First-principles data

compound	symmetry	theory	result	measured
VRu₃Ge₂	P3̄m1	r2SCAN	largest site-resolved magnetic moment 1.06 μB; net magnetization 0.00 T; magnitude of the spin polarisation P at the Fermi energy 0.00 %; FM stabilisation energy against the most favourable competing order -7 meV per magnetic atom	-
cuprous ferrite (CuFeO₂)	P3m1	r²SCAN+U	largest site-resolved magnetic moment 3.54 μB; net magnetization 0.00 T; FM stabilisation energy against the most favourable competing order -115 meV per magnetic atom	CuFeO2 (delafosite, R-3m): ordered moment = 4.4 μB (for Fe); CuFeO2 (delafossite, rhombohedral, R-3m): saturation moment per atom = 1.25 μB (powder, in a saturating field, 8 K, pulsed-field magnetization)
Cs2CuFeCl6	I4/mmm	r²SCAN+U+rVV10	largest site-resolved magnetic moment 3.51 μB; net magnetization 0.14 T; FM stabilisation energy against the most favourable competing order 2 meV per magnetic atom	-
LaCmAu2	Pmn21	r2SCAN	largest site-resolved magnetic moment 6.94 μB; net magnetization 0.00 T; magnitude of the spin polarisation P at the Fermi energy 0.00 %; FM stabilisation energy against the most favourable competing order -38 meV per magnetic atom	-